Crystal	Space group	Case	Method	Remark	Result	lab value
Mg2SnSiO6	R3, no. 146	-	DFT-r2SCAN	-	shear modulus (VRH average) 103.0 GPa; Hill-averaged Young's modulus 258.6 GPa; C11 374.0 GPa; C12 142.8 GPa; C13 76.98 GPa	-
GeBiSbS4	-	sheet	WC	-	calculated VBM–CBM gap 0.77 eV	-
Ag2VF6	P-3m1, no. 164	-	PBE+D3(BJ)	-	largest local spin magnetic moment μ_spin 0.953 μ_B	-
B1 hafnium(III) nitride	-	-	DFT-r2SCAN	without LO-TO splitting	ω_max(Γ) 500 cm^-1	-
delafossite CuInO2	R-3m	-2% uniaxial strain along [0001]	DFT-PBE	-	cell volume per atom 14.2 Å3/atom	unstrained CuInO2 (R-3m): volume = 13.60 Å³/atom (diffraction)
Ag4PdNiSn2	Pm, no. 6	-	SevenNet-0 (machine-learned potential)	-	cell volume per atom 17.7 Å3/atom	-
Li2AgP	Cmcm, no. 63	-	MACE-MPA-0 (machine-learned potential)	-	lowest zone-center optical phonon frequency (negative if imaginary) -46.48 cm^-1	-
zirconium(III) nitride	P63/mmc, no. 194	uniaxial strain ε = +0.5% along [0001]	rev-vdW-DF2	-	lowest zone-center optical phonon frequency (negative if imaginary) 174.3 cm^-1	-
Cd2AsCl	R3m	-	PBE+D3(BJ)	-	lowest zone-center optical phonon frequency (negative if imaginary) 27.13 cm^-1	-
SiSn	Ama2	-	DFT (LDA)	-	cell volume per atom 25.8 Å3/atom	-
YNi4B	P6/mmm, no. 191	uniaxial strain ε = +1.5% along [11-20]	DFT-PBE	-	calculated VBM–CBM gap 0.00 eV	unstrained YNi4B (P6/mmm): band gap = 0 eV (a metal, no gap)
Hf2PtNiSi4	Pm, no. 6	-	SevenNet-l3i5 (machine-learned potential)	-	lowest zone-center optical phonon frequency (negative if imaginary) 84.83 cm^-1	-